rev-vdW-DF2 gives Cu3S2Se (space group P-6m2) a density of states within about 0.4 eV of the Fermi level of 0.308 states/eV per atom.

PBEsol+D3(BJ) predicts that SnZnO2 (space group No. 99) (remark: doubtful: the cell is unstable against strain in DFT) has an elastic constant C11 of 96.87 GPa, an elastic constant C12 of 92.47 GPa, an elastic constant C13 of 15.12 GPa, an elastic constant C33 of 28.76 GPa and an elastic constant C44 of -7.58 GPa.

DFT (PBE) predicts that CoIrBi2O6 (space group No. 99) has a volume of 13.3 Å³/atom.

DFT (PBEsol) predicts that rock salt cerium monotelluride (+1.5% (001) biaxial strain) has a mean Fermi velocity of 0.965 10⁵ m/s, a spin polarisation near the Fermi level of 76.89 %, a largest spin moment on one atom of 0.858 μB, an energy relative to the unstrained cell of 6.936 meV/atom and a mean in-plane stress, positive in tension of 2.278 GPa. In experiments on unstrained CeTe (NaCl structure, Fm-3m), the ordered moment is 0.2 μB (for Ce).

DFT-LDA gives AlTi5I2 (space group No. 139) a volume of 20.8 Å³/atom.

DFT-LDA predicts that Cd4ZnO5 (space group R-3m) (+1.6% biaxial strain in the (0001) plane) has a volume of 12.2 Å³/atom.

PBE+D3(BJ) predicts that lead metasilicate (space group No. 221) (-0.8% (111) biaxial strain) has a mean electronic relative permittivity of 5.846, a long-wavelength refractive index (mean over directions) of 2.418 and a birefringence (extraordinary less ordinary index) of -0.001. Experimentally, unstrained PbSiO3 (alamosite, P2/c) has a size of the birefringence of 0.021 (single crystal, at 589 nm). Experimentally, unstrained PbSiO3 (monoclinic) has a refractive index of 1.961 (at 589 nm, anisotropic crystal).

DFT (PBE) gives ZnCdCs6Br10 (space group No. 121) (remark: doubtful) a hole mass (harmonic mean over directions) of 2.756 m_e.

r2SCAN meta-GGA gives CdPbSSe (space group No. 25) (remark: doubtful) a hole mass (harmonic mean over directions) of 0.734 m_e.

DFT (PBEsol) gives Y2Sc3N5 (space group R-3m) (-2.25% biaxial strain in the (10-10) plane) an energy relative to the unstrained cell of 18.02 meV/atom and a mean in-plane stress, positive in tension of -10.52 GPa.

HSE06@PBE predicts that AlBiO3 (space group No. 160) (+1.5% (0001) biaxial strain) has a computed smallest direct gap of 4.076 eV.

DFT (PBE) gives bcc Fe (space group Im-3m) a net moment of 2.23 μB/atom. In the lab, it shows a saturation moment per atom of 2.22 μB (bulk).

PET-OMat-S (machine-learned potential) predicts that Al3PAsSb (space group Imm2) has a volume of 24.6 Å³/atom.

DFT (PBEsol) gives In2NBr (space group No. 160) (at 1 GPa) (remark: doubtful) a hole mass (harmonic mean over directions) of 0.984 m_e.

PET-OMat-S (machine-learned potential) predicts that InScN2 (space group No. 123) has an elastic constant C44 of 120.7 GPa.

SevenNet-0+D3(BJ) (machine-learned potential) predicts that Mg2PBr (space group No. 160) (in the unit cell of Mg2AsBr) has a shear modulus (Hill average) of 10.57 GPa, a Young's modulus (Hill average) of 27.22 GPa, an elastic constant C11 of 52.11 GPa, an elastic constant C12 of 23.38 GPa, an elastic constant C13 of 6.27 GPa and an elastic constant C33 of 30.19 GPa.

DFT (PBE) predicts that Hf2Zr2C3N (space group R-3m) (-3.6% biaxial strain in the (0001) plane, other dimensions held) has a density of states within about 0.2 eV of the Fermi level of 0.159 states/eV per atom, an energy relative to the unstrained cell of 65.06 meV/atom and a mean in-plane stress, positive in tension of -24.63 GPa.

revPBE+D3(BJ) gives rock salt calcium sulfide (space group No. 225) (remark: without LO-TO splitting) a top optical phonon of 244 cm-1. In the lab, it shows a highest zone-centre phonon of 229 cm⁻¹ (single crystal, infrared reflection).

r2SCAN+D3(BJ) gives HgPbTe2 (space group No. 156) (remark: doubtful) an energy of formation of -0.15 eV/atom.

PBEsol+D3 predicts that Al3Ga2InP6 (space group No. 8) (+1.6% [001] uniaxial strain, lateral dimensions fixed) has a mean electron mass of 0.33 m_e.

PBE+D3(BJ) gives Sn3SSe5 (space group No. 146) (+0.75% (0001) biaxial strain) a mean electron mass of 0.28 m_e.

PET-OMAD-S (machine-learned potential) predicts that Al2In6P7As (space group No. 156) has an elastic constant C44 of 27.38 GPa, a Poisson's ratio (Hill average) of 0.293, a Vickers hardness (empirical estimate) of 4.793 GPa, a longitudinal speed of sound in a polycrystal of 4.963 km/s, a transverse speed of sound in a polycrystal of 2.687 km/s and an elastic Debye temperature of 307.7 K.

WC predicts that a sheet of PbO (+2.4% uniaxial strain in its plane, at right angles to a shortest lattice vector) has a computed smallest direct gap of 2.857 eV.

DFT (PBEsol) predicts that AgCrK2Br6 (space group No. 225) has a computed band gap of 0.54 eV.

DFT (PBE) gives vacancy-ordered double perovskite cesium hexachlorotungstate(IV) a bulk modulus of 9 GPa.

DFT (PBEsol) predicts that Sn9Si3O16 (space group No. 21) has a volume of 14.3 Å³/atom.

r2SCAN meta-GGA predicts that NaCl-type hafnium carbide has a density of states within about 0.2 eV of the Fermi level of 0.120 states/eV per atom, a Drude plasma energy (mean over directions) of 3.666 eV and a resistivity times mean free path, ρλ (mean over directions) of 28.18 10⁻¹⁶ Ω m².

GW (G0W0@PBE) gives AlScN2 (space group No. 156) a computed band gap of 4.10 eV.

DFT (PBE) predicts that Sn2GePb (space group No. 156) (remark: without LO-TO splitting) has a top optical phonon of 191 cm-1.

PET-MAD-S 1.6 (machine-learned potential) predicts that AgLuSSe (space group No. 109) has a volume of 22.2 Å³/atom.

PET-OMat-S (machine-learned potential) predicts that Nb3HfO8 (space group No. 12) (remark: without LO-TO splitting) has a top optical phonon of 666 cm-1.

HSE06@PBE gives Al2PAs (space group No. 160) (at 4 GPa) a computed band gap of 2.01 eV.